First-principles data

LiLaSb (F-43m) / r2SCAN meta-GGA / mass density: 5.72 g cm⁻³ / cohesive energy (E_coh): 3.56 eV/atom / density of states at the Fermi energy: 0.483 per eV per atom
Cs2HfCl6 (Fm-3m) / HSE06 hybrid DFT / computed band gap E_g: 5.5 eV; vs measured: optical gap 5.6 eV (powder, photoluminescence excitation maximum of the intrinsic 375 nm emission)
Ba2AgGe2 (Cmcm) / DFT (PBE) / volume: 31 Å3/atom
Ba2CaPd2 (R-3), (11-20) facet / r2SCAN meta-GGA / specific surface energy: 0.6 J m-2
CsCu4Sb2 (P6_3/mmc), (0001) facet / r2SCAN+rVV10 / specific surface energy: 0.4 J m-2
Ba2Rh (Fm-3m), (111) surface / r2SCAN+rVV10 / WF: 2.2 eV
CsCl-type RuSi (Pm-3m) / r2SCAN+rVV10 / formation enthalpy: -0.7 eV/atom; vs measured: RuSi (phase not stated): formation enthalpy -84.098 kJ/mol, or -0.43581 eV/atom
+1% strained Ir(111) with a surface layer of Au / VASP (RPBE) / ε_d − E_F: -3.40 eV / minimum exchange energy with the second layer: 1.46 eV / deviation of OH above the scaling line: 0.12 eV / oxygen reduction overvoltage: 0.777 V
Re2B (I4/mcm), (112) facet / DFT (PBE) / specific surface energy: 3.0 J m-2
BaAl2 (P4/nmm) / DFT (PBE) / volume: 29 Å3/atom
ZrO2: monoclinic ZrO2 with 2 C and 1 Y added, and 1 Zr removed, in charge state −1, structure 2a2569 / our DFT code (PBEsol) / relative energy (starting structure = 0): 0.15 eV
WPt (Pmma) / DFT (PBE) / net magnetic moment μ: 0.0 μB per atom
K4Li2BiSb (Pmma), (100) facet / r2SCAN+rVV10 / semilocal ionisation potential IP = E_vac − E_V: 1.85 eV / CBM depth below vacuum (semi-local functional): 0.98 eV
Cl on a fourfold site next to Sn and Al in Y2O3 at a relative chemical potential Δμ(O) of −4 eV / VASP (HSE06 single points, Freysoldt) / relaxation energy of the first added electron: 1.40 eV / optical detrapping energy of the first captured electron: 3.45 eV / U parameter of the defect centre: -0.468 eV
SrThN2 (R-3m) / r2SCAN meta-GGA / mass density: 7.89 g cm⁻³ / formation energy ΔE_cp relative to the most competing phases: -177 meV atom⁻¹ / cohesive energy (E_coh): 5.86 eV/atom
Ba2SrPt (P3m1) / r2SCAN meta-GGA / net magnetic moment μ: 0.0 μB per atom